Formula & Space group & Case & Theory & Remark & Volume [Å3/atom] & measured \\
\hline
TiSnPtS6 & R3 & - & SCAN+rVV10 & - & 20.8 & - \\
In$_{3}$MgBa & I$\bar{4}$m2, No. 119 & under biaxial strain of +1% in the (001) plane & HSE06 & - & 30.0 & - \\
Al$_{3}$PAs$_{2}$ & Imm2, No. 44 & at a pressure of 8 GPa & PBEsol+D3(BJ) & - & 20.0 & - \\
CuIr3 & Cmmm & -2.4% uniaxial strain along [100] & r2SCAN & - & 13.7 & - \\
ScCuCl$_{4}$ & I$\bar{4}$, No. 82 & - & LDA & - & 22.9 & - \\
La$_{4}$Mg$_{3}$Ca$_{3}$ & P2/m, No. 10 & - & r2SCAN & doubtful: the cells may differ in a second way, such as a distortion that only some of them made, so their differences needn't come from the stated change & 34.3 & - \\
Al$_{5}$Ru & P$\bar{6}$2m, No. 189 & - & r2SCAN+rVV10 & - & 14.5 & - \\
Rh$_{3}$W & P6$_{3}$/mmc, No. 194 & - & PBEsol & - & 13.9 & volume = 14.00 Å³/atom (diffraction) \\